First-principles data

## calcium tungsten oxide (CaWO4) in P2/c, monoclinic, V_{W} (q = 0) center, supercell of 24 atoms
HSE06 results
calculated largest eigenvalue gap in the neighborhood of the Fermi level: 4.298 eV
calculated electronic gap between occupied and empty levels: 4.298 eV

## FrSrF3 in Pm-3m, cubic, V_{F} (q = 0) center, supercell of 35 atoms
HSE06 results
calculated largest eigenvalue gap in the neighborhood of the Fermi level: 6.272 eV
calculated electronic gap between occupied and empty levels: 1.010 eV
net spin magnetic moment per cell: 1 μ_B
highest spin moment of any atom: 0.026 μ_B

## MgZrTiO5 in Cmc2_1, orthorhombic, N_{O} center (site 5 of 5), N doping level: 10%
HSE06 results
calculated largest eigenvalue gap in the neighborhood of the Fermi level: 2.212 eV
calculated electronic gap between occupied and empty levels: 2.212 eV
net spin magnetic moment per cell: 1 μ_B
highest spin moment of any atom: 0.675 μ_B

## Zr2Sn3S5Se5 in P3m1, trigonal
r²SCAN+D3(BJ)-ATM results
calculated largest eigenvalue gap in the neighborhood of the Fermi level: 0.735 eV
calculated electronic gap between occupied and empty levels: 0.735 eV

## tugtupite (Na4BeAlSi4O12Cl), Si_{i} (q = 0) center, supercell of 46 atoms
SCAN0 results
remark: doubtful
calculated largest eigenvalue gap in the neighborhood of the Fermi level: 3.705 eV

## beta-cristobalite silicon dioxide in I-42d, tetragonal, Be_{Si} center, substitution level 1/16
HSE06 results
calculated largest eigenvalue gap in the neighborhood of the Fermi level: 5.091 eV
calculated electronic gap between occupied and empty levels: 2.069 eV
net spin magnetic moment per cell: 2 μ_B
highest spin moment of any atom: 0.396 μ_B
experiment: undoped SiO2 (hexagonal, P3121): band gap 8.9 eV (direct)

## CsRb3Cu2As2 in Pm, monoclinic, Cs_{Rb} (q = 0) center (next to 4 As, 2 Cs, 4 Cu and 4 Rb), supercell of 32 atoms
r2SCAN results
calculated largest eigenvalue gap in the neighborhood of the Fermi level: 1.209 eV
calculated electronic gap between occupied and empty levels: 1.209 eV

## β-bismuth niobate
revTPSS results
calculated largest eigenvalue gap in the neighborhood of the Fermi level: 2.862 eV
calculated electronic gap between occupied and empty levels: 2.862 eV
experiment: optical gap 3.36 eV (at an unstated temperature, by diffuse reflectance, on a polycrystal)

## ilmenite-type calcium tin oxide, Pt_{Ca} center, substitution level 1/6
PBEsol results
remark: doubtful
calculated largest eigenvalue gap in the neighborhood of the Fermi level: 0.723 eV
experiment: undoped CaSnO3 (R-3): band gap 4.4 eV (powder, optical absorption)

## Bi3SbSTe5 in Cm, monoclinic, Bi_{Te} (q = 0) center (site 2 of 5), supercell of 30 atoms
HSE06+D3(BJ) results
calculated largest eigenvalue gap in the neighborhood of the Fermi level: 0.627 eV
calculated electronic gap between occupied and empty levels: 0.000 eV

## cotunnite HfO2 in Pnma, Gd substituting for Hf, 25% Gd
HSE06 results
calculated largest eigenvalue gap in the neighborhood of the Fermi level: 3.548 eV
calculated electronic gap between occupied and empty levels: 0.978 eV
net spin magnetic moment per cell: 6 μ_B
highest spin moment of any atom: 6.833 μ_B
experiment: HfO2 (phase not stated): band gap 6.0 eV (gate oxide)

## SrB2PbO6 in R-3, rhombohedral, V_{Sr} (q = 0) center, supercell of 40 atoms
r²SCAN+rVV10 results
calculated largest eigenvalue gap in the neighborhood of the Fermi level: 2.222 eV
calculated electronic gap between occupied and empty levels: 0.000 eV

## Pb4SnSe5 in R-3m, rhombohedral, Sb_{Sn} center, substitution level 1/4
HSE06 results
calculated largest eigenvalue gap in the neighborhood of the Fermi level: 0.302 eV
calculated electronic gap between occupied and empty levels: 0.000 eV

## ordered ZnS0.25Te0.75 in Cm, monoclinic
PBEsol results
calculated largest eigenvalue gap in the neighborhood of the Fermi level: 0.774 eV
calculated electronic gap between occupied and empty levels: 0.774 eV

## In3GaPAs3 in P1, triclinic, Sb_{As} center (next to 4 In), substitution level 1/12
HSE06 results
calculated largest eigenvalue gap in the neighborhood of the Fermi level: 0.485 eV
calculated electronic gap between occupied and empty levels: 0.485 eV

## ordered Sc0.75Ga0.25N in C2/m, monoclinic
M08-HX results
calculated largest eigenvalue gap in the neighborhood of the Fermi level: 4.227 eV
calculated electronic gap between occupied and empty levels: 4.227 eV

## MgGa2Te4 in I-4, tetragonal
HSE06 results
calculated largest eigenvalue gap in the neighborhood of the Fermi level: 2.211 eV
calculated electronic gap between occupied and empty levels: 2.211 eV

## Rb2KNbO4 in I-42m, tetragonal
sX-LDA results
calculated largest eigenvalue gap in the neighborhood of the Fermi level: 4.268 eV
calculated electronic gap between occupied and empty levels: 4.268 eV

## Ba2CuWO6 in I4/mmm, tetragonal
PBEsol+U results
remark: doubtful
calculated largest eigenvalue gap in the neighborhood of the Fermi level: 1.172 eV

## Ag2InGaSe2Te2 in C2, monoclinic, Sb_{Se} center, substitution level 1/8
HSE06 results
calculated largest eigenvalue gap in the neighborhood of the Fermi level: 0.485 eV
calculated electronic gap between occupied and empty levels: 0.485 eV
net spin magnetic moment per cell: 1 μ_B
highest spin moment of any atom: 0.377 μ_B

## chalcopyrite silver aluminum disulfide, Sn_{S} center, Sn doping level: 25%
HISS results
calculated largest eigenvalue gap in the neighborhood of the Fermi level: 1.420 eV
calculated electronic gap between occupied and empty levels: 1.420 eV
experiment: undoped AgAlS2 (I-42d): band gap 3.13 eV (single crystal, room-temperature gap)

## wurtzite gallium(III) phosphide, Cl_{P} center, substitution level 1/18
PBEsol results
calculated largest eigenvalue gap in the neighborhood of the Fermi level: 0.858 eV
calculated electronic gap between occupied and empty levels: 0.000 eV
experiment: GaP (wurtzite, P63mc): band gap 2.13 eV (nanostructure, 4 K)

## BaLaAlS4 in P2_1/m, monoclinic, Si_{Al} center, substitution level 1/4
MS1 results
calculated largest eigenvalue gap in the neighborhood of the Fermi level: 2.295 eV
calculated electronic gap between occupied and empty levels: 0.000 eV

## HgZn5Se2Te4 in P3, Bi substituting for Se (next to 4 Zn), 16.7% Bi
HSE06 results
calculated largest eigenvalue gap in the neighborhood of the Fermi level: 1.289 eV
calculated electronic gap between occupied and empty levels: 0.000 eV